First-principles data

Experiment gives Ti (P63/mmc) a volume of 17.64 Å³/atom (diffraction). According to r²SCAN, fcc Ti has a mean atomic volume of 17.3 A^3/atom.
In the lab, SrO (Fm-3m) shows a smallest direct gap of 5.79 eV (NaCl type, single crystal, 2 K, direct gap at X point). At the PBE0@PBE level, rock-salt SrO [Fm$\bar{3}$m] shows a computed minimum direct band gap of 5.837 eV.